Computed values

[r2SCAN] δ′-Ti2N in I41/amd: r2SCAN resistivity of a square wire of width 8 nm at 300 K, including any spin-orbit correction = 50.7 uOhm cm, τ_Drude (300 K, r2SCAN, SOC-corrected where applicable) = 13.4 fs, phonon-limited electrical resistivity at 77 K from the Ziman formula = 3.95 uOhm cm, r2SCAN plasma energy including any spin-orbit correction = 3.09 eV, d ln ρe-ph/dT at T = 300 K (r2SCAN, SOC-corrected where applicable) = 0.419 % per K, ρ_max/ρ_min over directions (r2SCAN, SOC-corrected where applicable) = 1.32
[r2SCAN+rVV10] rhombohedral Sn₄P₃ in R3̄m: calculated energy gap = 0.0 eV
[HSE06] orthorhombic SrCd₂O₃ in Immm: cell volume per atom = 15 Å³ per atom
[HSE06+D3] chalcopyrite-type LiPN₂: total magnetic moment per atom = 0.0 μB/atom
[r2SCAN+rVV10] cubic La₃SbO(2 1 1) in Pm3̄m: WF = 3.0 eV
[r2SCAN] tetragonal SmCo₉Si₄ in I4/mcm (remark: 4f moments left out): largest atom-resolved magnetic moment = 1.65 μ_B, spontaneous magnetization = 0.69 T, abs((N_↑ − N_↓)/(N_↑ + N_↓)) at EF = 53 %, FM stabilisation energy against the most favourable competing order = 21 meV per magnetic atom; vs measured: saturation moment per atom = 0.1085 μB (2 K, magnetisation at 6 T)
[r2SCAN+rVV10] rhombohedral LiGe₃SbTe₅ in R3m: maximum directional lattice thermal conductivity at 300 K from the Boltzmann transport equation with r2SCAN = 1.26 W/m·K
[r2SCAN's bands fitted to HSE06's (with spin-orbit coupling)] CuZn2GaS4 in I-42m: HSE06+SOC band gap of the bands used = 2.69 eV